First-principles data

formula & symmetry & case & method & calculated band gap [eV] & measured \\
\hline
zinc-blende CdSe & F-43m & - & PW91 & 0.6 & band gap = 1.7 eV (zincblende, 300 K) \\
rhombohedral CdCl$_{2}$ & R$\bar{3}$m, no. 166 & - & GW (G0W0@PBE) & 5.4 & band gap = 6.4 eV (single crystal, near-normal-incidence reflectance) \\
monoclinic Sn$_{8}$S$_{3}$Se$_{3}$Te$_{2}$ & Pm, no. 6 & uniaxial strain ∥ [100]: +3%, transverse dimensions constant & HSE06@PBE & 0.8 & - \\
AlI3 & - & sheet & WC & 2.4 & - \\
hexagonal HfVS$_{4}$ & P$\bar{6}$m2, no. 187 & antiferromagnetic order between adjacent (10$\bar{1}$0) planes & PBE+D3(BJ) & 0.0 & - \\
tetragonal TlInSSe & P4/mmm, no. 123 & P = 0.5 GPa & WC & 0.0 & - \\
ZrNBr & Pmmn & -0.8% biaxial strain in the (001) plane & LAK & 2.5 & - \\
paraelectric LiNbO$_{3}$ & - & -3% isotropic strain within the (0001) plane & HSE06@PBE & 4.7 & unstrained LiNbO3 (R3c): optical gap = 3.81 eV (powder, direct allowed Tauc fit, UV-Visible Tauc plot) \\